Calculated properties

formula  space group  case  theory  remark  result  measured
AuCuF6  R-3, No. 148  -  PBEsol  without LO-TO splitting  highest optical phonon frequency at Γ 546 1/cm  -
NaCdPO4  I-4  +1.5% biaxial strain in the (100) plane  HLE16  -  average high-frequency dielectric constant 2.146; mean long-wavelength refractive index 1.465  -
Rb2TiBr4I2  C2/m  -  CAM-B3LYP  -  theoretical band gap 5.2 eV  -
scheelite-type CaMoO4  I41/a  +3% uniaxial strain along [110], other dimensions held  HSE06  -  theoretical band gap 5.1 eV  unstrained CaMoO4 (I41/a): band gap 4.76 eV (single crystal, optical absorption edge)
CrSnO2  P6_3/mmc, No. 194  -  PET-OMat-S (machine-learned potential)  -  lowest optical phonon frequency at Γ (imaginary shown as negative) 40.84 1/cm  -
Mg2C  Fm-3m  -  MS2  -  volume per atom 13 Å³ per atom  -
MoCu3  P63/mmc  -  r2SCAN  -  formation enthalpy 0.4 eV atom⁻¹  -
Rb2PbCd2S4  C2/m, No. 12  -  HISS  -  theoretical band gap 2.8 eV  -
Cu2InAlS2Se2  P1  -  HISS  -  incompressibility 71 GPa  -
NbCoSi  F-43m, No. 216  -  PBEsol  -  effective mass of electrons 0.21 m_e  -
ZnPb3S3Se  R3m, No. 160  -  BEEF-vdW  -  formation enthalpy -0.5 eV atom⁻¹  -
Ba2Sb  Fm-3m  -  HSEsol  -  theoretical band gap 0.0 eV  -
δ-GaSe  -  -1% uniaxial strain along [1-100]  HSE06+D3(BJ)  -  theoretical minimum direct energy gap 1.969 eV  GaSe (P63mc): band gap 2.3 eV (film, 3 layers, 77 K, scanning tunnelling spectroscopy)
ZrSe5  Cmcm, No. 63  -1.6% uniaxial strain along [001]  rVV10  -  energy difference ΔE with respect to the unstrained lattice 1.480 meV atom⁻¹; uniaxial tensile stress (negative in compression) -1.099 GPa  -
SrMg5Sb4  P-3m1, No. 164  -  r2SCAN  -  lowest optical phonon frequency at Γ (imaginary shown as negative) 43.92 1/cm; lattice thermal conductivity (κxx + κyy + κzz)/3 at room temperature 1.408 W/(m K); phonon thermal conductivity κph in the plane normal to c at room temperature 1.348 W/(m K); κL along the c axis at room temperature 1.529 W/(m K); average κL at room temperature (isotopically pure) 1.422 W/(m K)  -
LaGa6Si  P4/mmm, No. 123  -  HSE06  -  theoretical band gap 0.0 eV  -